First-principles data

compound, space group, system, method, remark, highest Γ-point phonon frequency [cm^-1], experiment
tetragonal NaAgGa2S4, "I-4, tetragonal", -, hybrid DFT (HSE06), without LO-TO splitting, 366, -
MoSSe, P21/m, -, r²SCAN+rVV10, without LO-TO splitting, 453, "MoSSe (Janus 2H-type monolayer, P3m1): highest zone-centre phonon = 441 cm⁻¹ (monolayer, 298 K, Raman)"
rhombohedral Sc2ZnHfO6, "R3, rhombohedral", -, LDA+U, without LO-TO splitting, 682, -
rhombohedral Ag4SrP2, "R-3m, rhombohedral", -, DFT (PBEsol), without LO-TO splitting, 236, -
orthorhombic ZnRuGa, "Pmmm, orthorhombic", using the MgRuGa cell parameters, DFT (PBEsol), without LO-TO splitting, 299, -
CoMn, R-3m, -, DFT (r2SCAN), without LO-TO splitting, 281, -
orthorhombic V5Pd, "Cmmm, orthorhombic", uniaxial [001] strain of -2.25%, SevenNet-l3i5 (machine-learned potential), without LO-TO splitting, 269, -
monoclinic Li2HgSnSeTe3, "Cm, monoclinic", "[010] axis strained by +2.4%, remaining dimensions unchanged", DFT (PBEsol), without LO-TO splitting, 353, -